Simulation summary

calcium bismuth oxide (Ca5Bi2O2) (#123) by WC -> formation energy per atom -1.94 eV per atom
titanium zinc boride (Ti3ZnB4) (#47) by PET-OMAD-S (machine-learned potential) -> B0 186 GPa
cadmium mercury zinc telluride (CdHg2ZnTe4) (#115), (110) biaxial strain, ε = +2% by r²SCAN+rVV10+SOC -> E_strained − E_unstrained 3.453 meV/atom, average in-plane stress (σxx + σyy)/2 (tensile > 0) 0.822 GPa
ilmenite-type ZnSnO3 (R-3) by HSE06 -> calculated Eg (direct) 3.435 eV; vs lab value: optical gap = 3.7 eV (at an unstated temperature, by optical absorption)
Nb-Au compound Nb2Au3 (#69) by r²SCAN -> DOS near EF (about ±0.4 eV) 0.687 states/eV per atom
cesium sodium bismuth bromide (CsNa2BiBr6) (#146), (0001) biaxial strain, ε = +1.2% by r²SCAN -> E_strained − E_unstrained 0.768 meV/atom, average in-plane stress (σxx + σyy)/2 (tensile > 0) 0.284 GPa
Ta-Cu-In compound TaCu2In (#225), (110) biaxial strain, ε∥ = +3%, ε⊥ = 0 by PBEsol -> DOS near EF (about ±0.2 eV) 0.521 states/eV per atom, avg. Fermi velocity vF 3.361 10⁵ m/s, E_strained − E_unstrained 27.75 meV/atom, average in-plane stress (σxx + σyy)/2 (tensile > 0) 9.158 GPa
GaAlN2 (R-3m), at 6 GPa by HSE06 -> calculated Eg (direct) 4.498 eV
Mg2IrPtCu4 (I4/mmm) by PBEsol+SOC -> DOS near EF (about ±0.2 eV) 0.339 states/eV per atom
Cu6SiO8 (#216) by MS-B86bl -> magnetization M 0.40 μB per atom
AlSiP (#160), (11-20) biaxial strain, ε = +2.25% by r²SCAN -> εzz (z normal to the (11-20) plane) -1.119 %
tetragonal SiS2 (I-42d) by r²SCAN+D3(BJ)-ATM -> average high-frequency dielectric constant 4.956, n∞ (orientational average) 2.226, optical birefringence (extraordinary minus ordinary) 0.028
MgGeP2 (I-42d) by PET-OMAD-S (machine-learned potential) -> formation energy per atom -0.29 eV per atom
Ta-Cu compound TaCu3 (#139), keeping the TaNi3 lattice by PBEsol -> wavenumber of the lowest-lying optical phonon at the Brillouin zone centre (negative if imaginary) 151.3 cm-1
SrSbAs (#156) by TASK (remark: doubtful) -> avg. Fermi velocity vF 6.908 10⁵ m/s
Ti-Co compound TiCo7 (#225), keeping the TiRh7 lattice by PBEsol+SOC (remark: doubtful) -> magnetization M 1.27 μB per atom
francium lutetium telluride (FrLuTe2) (#194) by PBEsol -> CBM effective mass 0.40 m0
Sn3SiGe4 (#25) by r²SCAN -> volume 26.8 Å³ per atom
palladium silver oxide (PdAgO2) (#47) by TM -> volume 13.6 Å³ per atom
Cu-Ti compound Cu3Ti (#225) by PBEsol -> DOS near EF (about ±0.2 eV) 0.728 states/eV per atom, avg. Fermi velocity vF 3.355 10⁵ m/s, G_Hill 45.11 GPa, VRH Young's modulus 123.8 GPa, intraband plasma frequency ωp (isotropic average) 4.308 eV, direction-averaged resistivity scaling figure of merit (ρ0λ) 10.13 10⁻¹⁶ Ω m²
Ba2AlTaO6 (Fm-3m) by MACE-MPA-0+D3(BJ) (machine-learned potential) -> G_Hill 101.2 GPa, VRH Young's modulus 253.2 GPa, elastic stiffness coefficient c11 263.3 GPa, elastic stiffness coefficient c12 122.9 GPa, elastic stiffness coefficient c44 129.3 GPa, VRH Poisson's ratio 0.251
Cd8S6SeTe (#160), uniaxial strain ∥ [0001]: +1% by PBEsol -> wavenumber of the lowest-lying optical phonon at the Brillouin zone centre (negative if imaginary) 17.11 cm-1
InSbTe2 (#123) by PBEsol+D3(BJ) (remark: doubtful) -> formation energy per atom -0.15 eV per atom
Rb2NbO3F (#107) by PBEsol (remark: doubtful) -> CBM effective mass 0.42 m0